{"compound": "trigonal Li₂TiN₂", "space_group": "No. 164", "system": "(112̄0)-oriented surface, 4.6 Å film", "method": "HSE06", "electron affinity [eV]": 2.26}
{"compound": "rhombohedral Ir₃S₂", "space_group": "No. 155", "method": "PBEsol", "DOS near EF (about ±0.4 eV) [states/eV per atom]": 0.704}
{"compound": "hexagonal Ta₂CN", "space_group": "No. 187", "method": "TASK", "DOS near EF (about ±0.4 eV) [states/eV per atom]": 0.477}
{"compound": "tetragonal Ca₄Bi₂O", "space_group": "No. 139", "system": "S at the O position, 1 in 5", "method": "SevenNet-0 (machine-learned potential)", "substitution energy E_sub [eV]": 2.16}
{"compound": "trigonal Sn₃As₂S₆", "space_group": "No. 147", "system": "(101̄1)-oriented surface, 4.4 Å film", "method": "PBEsol", "electron affinity [eV]": 4.06}
{"compound": "ScAu5", "space_group": "P-62m", "system": "(10-10) surface, 8.6 Å film", "method": "HSE06", "vacuum work function [eV]": 4.64}
{"compound": "Fe2GeSi", "space_group": "P4/mmm", "method": "mTASK", "DOS near EF (about ±0.2 eV) [states/eV per atom]": 0.160}
{"compound": "tetragonal Cs₂RhF₄Cl₂", "space_group": "No. 139", "method": "r2SCAN+D3(BJ)-ATM", "maximum atom-resolved spin moment [μB]": 0.666}
{"compound": "monoclinic Cd₆S₂Se₃Te", "space_group": "No. 6", "method": "r2SCAN", "lattice constant a [Å]": 7.489, "lattice constant b [Å]": 4.335, "cell parameter along the c axis [Å]": 10.60}
{"compound": "Y2RuAgC", "space_group": "P4/mmm", "system": "Zr substituting for Y, 1 in 12", "method": "r2SCAN", "lattice constant a [Å]": 4.958, "cell parameter along the c axis [Å]": 3.873, "mean distance between the dopant and its 2 nearest neighbours [Å]": 2.377, "relative variation of the volume per atom [%]": -1.239}
{"compound": "tetragonal TaNi₂Al₃", "space_group": "No. 123", "system": "(110)-oriented surface, 6.1 Å film", "method": "HSE06", "remark": "doubtful: it includes the strain energy of another functional's geometry", "surface formation energy [J/m^2]": 2.05}
{"compound": "cubic CdTe", "system": "Ge at the Cd position, 1 in 16", "observed": "undoped CdTe (F-43m): band gap 1.46 eV (300 K, optical transmission cut-on)", "method": "HSE06", "calculated largest energy gap near the Fermi level [eV]": 1.299, "calculated HOMO-LUMO energy gap ΔEHL [eV]": 1.299}
{"compound": "tetragonal Nb₄N₃", "system": "Pb at the Nb position (5-fold site), 1 in 20", "method": "GAM", "DOS near EF (about ±0.4 eV) [states/eV per atom]": 0.443}
{"compound": "rhombohedral CsClF₆", "space_group": "No. 148", "system": "neutral interstitial Li, 24-atom cell", "method": "PBEsol+D3", "remark": "doubtful", "calculated largest energy gap near the Fermi level [eV]": 1.256}
{"compound": "Heusler MnCo₂Ge", "system": "Pt at the Ge position, 1 in 8", "method": "PBEsol", "substitution energy E_sub [eV]": 1.25}
{"compound": "Cs5H4Br", "space_group": "C2/m", "system": "neutral H vacancy (site 1 of 2), 30-atom cell", "method": "PBEsol", "total magnetization of the cell [μB]": 1, "maximum atom-resolved spin moment [μB]": 0.022}
{"compound": "orthorhombic ScTeS", "space_group": "No. 63", "system": "neutral Te antisite on the Sc site, 36-atom cell, from the pure elements", "method": "HSE06", "remark": "doubtful: it includes the strain energy of another functional's geometry", "ΔEf [eV]": 4.98}
{"compound": "Mg₂Al₂S₂Se₃", "system": "neutral Al antisite on the Mg site in a sheet, 36-atom cell", "method": "r2SCAN", "z_max − z_min of the atomic positions [Å]": 12.29, "average nearest-neighbor outward relaxation at the defect site [Å]": -0.101, "maximum host-atom displacement Δr_max [Å]": 0.106}
{"compound": "ScVAs2O8", "space_group": "C2/m", "method": "PBEsol", "volume per atom [A^3/atom]": 12.1}
{"compound": "rhombohedral ordered Hf₀.₅Ti₀.₅N", "space_group": "No. 166", "system": "(112̄0)-oriented surface, 9.3 Å film", "method": "BEEF-vdW", "remark": "doubtful: it includes the strain energy of another functional's geometry", "surface formation energy [J/m^2]": 2.70}
{"compound": "tetragonal Hf₂TiO₆", "space_group": "No. 136", "system": "(001)-oriented surface, 18.7 Å film", "method": "r2SCAN", "ionization energy [eV]": 5.05}
{"compound": "AgBi2F8", "space_group": "C2/m", "method": "PBEsol", "ΘD (elastic) [K]": 250.0}
{"compound": "fct FePt", "observed": "ordered moment 2.8 μB (for Fe, by neutron diffraction, on a bulk sample)", "method": "r2SCAN", "DOS near EF (about ±0.4 eV) [states/eV per atom]": 0.608, "spin polarisation near the Fermi level [%]": -54.95, "maximum atom-resolved spin moment [μB]": 3.281}
{"compound": "tetragonal Y₅PtAu₄", "space_group": "No. 123", "system": "(110)-oriented surface, 5.0 Å film", "method": "PBEsol", "DOS near EF (about ±0.2 eV) [states/eV per atom]": 0.873}
{"compound": "orthorhombic SnGe₂Si₃N₈", "space_group": "No. 44", "system": "neutral N vacancy (next to 2 Ge and 2 Si), 28-atom cell, from the pure elements", "method": "HSE06", "remark": "doubtful: it includes the strain energy of another functional's geometry", "ΔEf [eV]": 4.26}
{"compound": "trigonal GeBiTe₃", "space_group": "No. 162", "system": "free-standing 2D crystal, 1 layer", "method": "LDA", "ionization energy [eV]": 5.48}
{"compound": "trigonal RbLi₂AcBi₂", "space_group": "No. 164", "method": "PBEsol", "calculated electronic band gap [eV]": 0.70}
{"compound": "ScPtGa", "space_group": "P-62m", "method": "PBEsol", "DOS near EF (about ±0.4 eV) [states/eV per atom]": 0.563, "Hill shear modulus [GPa]": 50.80, "VRH-averaged elastic modulus E [GPa]": 135.7, "C11 [GPa]": 228.9, "C12 [GPa]": 106.1, "C13 [GPa]": 116.7}
{"compound": "monoclinic Ta₃Nb₃AsP₅", "space_group": "No. 8", "system": "neutral Ta vacancy (site 1 of 3), 36-atom cell", "method": "MS-B86bl", "total magnetization of the cell [μB]": 0.954, "maximum atom-resolved spin moment [μB]": 0.087}
{"compound": "stannite Cu₂HgGeS₄", "system": "Ca at the Hg position, 1 in 4", "method": "WC", "calculated HOMO-LUMO energy gap ΔEHL [eV]": 0.099}
{"compound": "tetragonal Pd₈Zn₂Se", "space_group": "No. 123", "method": "HSE06", "DOS near EF (about ±0.4 eV) [states/eV per atom]": 0.408}
{"compound": "Sr2Au3ZnGa4", "space_group": "P-4m2", "system": "neutral Sr vacancy, 40-atom cell, from the pure elements", "method": "vdW-DF2", "remark": "doubtful: it includes the strain energy of another functional's geometry", "ΔEf [eV]": 2.73}